Computed values

crystal; space group; case; method; remark; result; experiment
monoclinic La1 O12 Y7; C2/c, monoclinic; -; HSE06; -; "electronic permittivity 3.59; lowest optical vibration at Γ 76 cm⁻¹; highest vibration at Γ, with the longitudinal shift 620 cm⁻¹"; -
cubic Hg2 In3; I-43d, cubic; -; r2SCAN; -; net moment 0.00 μB/atom; -
tetragonal GeP (germanium phosphide); P42/m, tetragonal; (120) facet; r2SCAN; -; surface energy 0.47 J/m2; -
orthorhombic Sc3 Se4; Cmmm, orthorhombic; -; r²SCAN+rVV10; -; contrast of the reflectance between polarisations at 633 nm 9 points; -
MgNb6O16; P1; no spin; r2SCAN; -; bulk modulus 147 GPa; -
monoclinic LiNiO2 (lithium nickel oxide); C2/m, monoclinic; -; HSE06; -; "calculated least direct gap 2.67 eV; density 4.89 g/cm³"; LiNiO2 (R-3m): band gap = 0.4 eV (powder), density = 4.78 g/cm³
cubic Au1 Ni4 Tb1; F-43m, cubic; -; r2SCAN; -; volume 13.8 Å³/atom; -
BaGeO3; P-1; -; r2SCAN; -; volume 17.3 Å³/atom; -
tetragonal Ga2 Ge2 Li1(100); I-42d, tetragonal; -; r2SCAN; -; surface energy 0.71 J/m2; -
monoclinic In1 Se1 Te1; P21/c, monoclinic; -; a photodiode's simulation (drift-diffusion, with HSE06's gap and carriers and r²SCAN+rVV10's spectrum); for evenly absorbed light, since the calculation absorbs none; "photodiode bandwidth 17.05 GHz; saturation current density 10548.3 A/cm²"; -
orthorhombic In1 K1 Sb4; Pnma, orthorhombic; -; r2SCAN; -; energy of formation -0.32 eV/atom; -
monoclinic F1 La1 N1; C2/m, monoclinic; -; r2SCAN; -; energy of formation -2.62 eV/atom; -
HfTiO4; Pnc2; -; r2SCAN; -; calculated band gap 3.61 eV; HfTiO4 (orthorhombic, Pbcn): optical gap = 3.42 eV (film, annealed, indirect allowed transition, XPS Hf:Ti 0.38:0.62, optical absorption)
orthorhombic B2 Ta1 Ti1; Pmc21, orthorhombic; gap: HSE06; Meep, on PBEsol; -; "mask's difference in best focus between two pitches 5.9 nm; contrast of the mask's dense lines 95.8 %"; -
rhombohedral BiAlO3; R3c; -; HSE06; -; calculated band gap 4.11 eV; -
AlGe8As; R3m; shells: As 4p Ge 4p; PBEsol-1/2 on As 4p and Ge 4p; -; excess of the least direct gap over the band gap in PBEsol-1/2 on As 4p and Ge 4p 0.03 eV; -
monoclinic Bi1 Cs1 Sb1; C2/m, monoclinic; temperature: 600, bands: hse06, carriers: holes, doping: 19; phonons at Γ and the response to a field (r²SCAN+rVV10); -; "static permittivity, as AMSET was given it 12.7; polar phonon's effective energy 7 meV"; -
monoclinic F5 K1 Ni1; P21/c, monoclinic; -; HSE06; -; calculated least direct gap 3.42 eV; -
trigonal As2 Hf1 Li2; P-3m1, trigonal; -; r²SCAN+rVV10; -; bulk modulus 65 GPa; -
rhombohedral In6 O12 Re1; R-3, rhombohedral; -; r2SCAN; -; energy of formation -1.79 eV/atom; -
Sr6MgNiAg4; Amm2; -; r2SCAN; -; "shear modulus 13 GPa; Young's modulus 35 GPa"; -
TlLaSe2; R-3m; -; HSE06; -; calculated band gap 2.08 eV; -
rhombohedral C6 Si5(10-11); R-3c, rhombohedral; -; r2SCAN; may be polar; surface energy 2.66 J/m2; -
W2SiSe4S2; P-3m1; -; r²SCAN+rVV10; -; "shear modulus 37 GPa; Young's modulus 89 GPa"; -
orthorhombic N4 P1 V1 Zn1; I212121, orthorhombic; temperature: 300; Boltzmann equation in PET-MAD, on a structure that the potential relaxed and DFT didn't; -; "share of the lattice thermal conductivity that is tunnelling between modes at 300 K by the Boltzmann equation in a learned potential 1.69 %; share of the heat-carrying phonons' scattering that is by four-phonon collisions at 300 K by the Boltzmann equation in a learned potential 2.4 %; free path beyond which half of the heat is carried at 300 K by the Boltzmann equation in a learned potential 120.6 nm; lattice thermal conductivity along a at 300 K by the Boltzmann equation in a learned potential 19.03 W/(m K); lattice thermal conductivity along b at 300 K by the Boltzmann equation in a learned potential 15.07 W/(m K); lattice thermal conductivity along c at 300 K by the Boltzmann equation in a learned potential 15.46 W/(m K)"; -
rhombohedral Mg1 S2 V1; R-3m, rhombohedral; temperature: 300, mass of: V, mass: 24.3; Boltzmann equation in r²SCAN+rVV10, with V's mass set to 24.3; -; "mean width of the phonons, as a share of their frequency, at 300 K by the Boltzmann equation in r2SCAN, with one element's mass changed 1.00 %; share of the lattice thermal conductivity that is tunnelling between modes at 300 K by the Boltzmann equation in r2SCAN, with one element's mass changed 2.00 %; share of the heat-carrying phonons' scattering that is by four-phonon collisions at 300 K by the Boltzmann equation in r2SCAN, with one element's mass changed 20.0 %; free path beyond which half of the heat is carried at 300 K by the Boltzmann equation in r2SCAN, with one element's mass changed 17.3 nm"; -
trigonal Mn1 Ni2 S3; P-3m1, trigonal; -; r2SCAN; -; "density 4.96 g/cm³; energy above competing phases 43 meV/atom; cohesive energy 4.22 eV/atom"; -
iseite (Mn2Mo3O8); -; temperature: 300; Boltzmann equation in r²SCAN; without scattering by spins; "mean lattice thermal conductivity at 300 K by the Boltzmann equation in r2SCAN 10.15 W/(m K); lattice thermal conductivity in its worst direction at 300 K by the Boltzmann equation in r2SCAN 6.29 W/(m K); ratio of the best direction's lattice thermal conductivity to the worst's at 300 K by the Boltzmann equation in r2SCAN 1.92"; -
orthorhombic Cu2 Mg1 Se6; Pnnm, orthorhombic; -; r²SCAN+rVV10; -; energy of formation -0.39 eV/atom; -
cubic thulium oxide; -; -; HSE06; -; "density 9.14 g/cm³; energy above competing phases -649 meV/atom"; density = 8.9 g/cm³
cubic Bi1 Ir1 S1; P213, cubic; -; r²SCAN+rVV10; -; energy of formation -0.36 eV/atom; -
hexagonal Ge1 O3 Ra1; P63/mmc, hexagonal; -; r2SCAN; -; energy of formation -2.34 eV/atom; -